Calculated properties

| compound | symmetry | system | experimental value | method | remark | result |
|---|---|---|---|---|---|---|
| CrB3 | R-3m | - | - | HSE06 | - | volume 8 Å³/atom |
| AgCuGeS2Te | Cm | -1.5% equibiaxial strain in (010) | - | HSE06 | - | calculated smallest direct gap 1.186 eV |
| antiperovskite Cr3GaN | Pm-3m | - | - | PBEsol | without LO-TO splitting | top optical phonon 685 cm-1 |
| Al3GaAs4 | P-3m1 | - | - | MS-B86bl | - | density of states within about 0.2 eV of the Fermi level 0.287 states/eV per atom |
| SnSrTeO6 | P312 | - | - | PBE0-1/3 | without LO-TO splitting | top optical phonon 730 cm-1 |
| MgSe | R3m | +3% uniaxial strain along [1-100] | - | PBEsol | - | static permittivity 7 |
| fluorite TiO2 | - | - | TiO2 (P42/mnm): volume 10.38 Å³/atom (diffraction) | r2SCAN | - | volume 9 Å³/atom |
| SrZrAs2O8 | C2/m | - | - | SevenNet-l3i5 (machine-learned potential) | without LO-TO splitting | top optical phonon 901 cm-1 |
| KRbCdZn2Se4 | Cm | - | - | PBEsol | - | bulk modulus 30 GPa |
| SnGaRh6 | Cmmm | - | - | HSE06 | - | volume 14 Å³/atom |
| L10 FeNi | - | -3% [100] uniaxial strain | unstrained FeNi (P4/mmm): volume 11.49 Å³/atom (diffraction) | optPBE-vdW | - | volume 11 Å³/atom |
| Mg4Cd2S5Se | R3m | - | - | PBE0 | - | volume 24 Å³/atom |
| RhKTeSe | R3m | - | - | PET-OMat-S (machine-learned potential) | - | volume 26 Å³/atom |
| CsClF2 | C2/m | - | - | r2SCAN | - | volume 28 Å³/atom |
| Pt2Hf | Cmcm | - | - | r2SCAN | - | density 18.42 g/cm³; mean distance to the nearest neighbour 2.752 Å; lattice constant a 8.678 Å; lattice constant b 4.897 Å; lattice constant c 4.825 Å; mean distance from the Hf site to its 10 nearest neighbours 2.838 Å |
| Si2CN4 | Aea2 | +2.25% shear deformation between [001] and [100] | - | r²SCAN+D3(BJ)-ATM | - | calculated band gap 4.9 eV |
| CsClF6 | R-3 | -1.6% biaxial strain in the (0001) plane | - | PBEsol | - | calculated smallest direct gap 3.481 eV |
| MgPb4S3Se2 | I4mm | - | - | PBEsol | - | volume 25 Å³/atom |
| TaAlBa2O6 | Fm-3m | lattice parameters set to Sr2AlTaO6 values | - | QSGW | - | calculated smallest direct gap 6.407 eV |
| Hf2ZrS2Se4 | P3m1 | - | - | HSE12s | - | calculated band gap 1.1 eV |
| NbRbO3 | P4mm | lattice parameters set to KNbO3 values | - | TASK | - | calculated band gap 2.4 eV |
| KCs3H4 | Cmmm | - | - | HSE06 | - | volume 30 Å³/atom |
| Ba2IrNiO6 | Fm-3m | +2% biaxial strain in the (001) plane | - | HSE06 | doubtful: two programs disagree under PBEsol | energy relative to the unstrained cell 6.589 meV/atom; mean in-plane stress, positive in tension 3.905 GPa |
| Y2InAl | Amm2 | - | - | r²SCAN+rVV10 | - | density of states within about 0.2 eV of the Fermi level 0.816 states/eV per atom |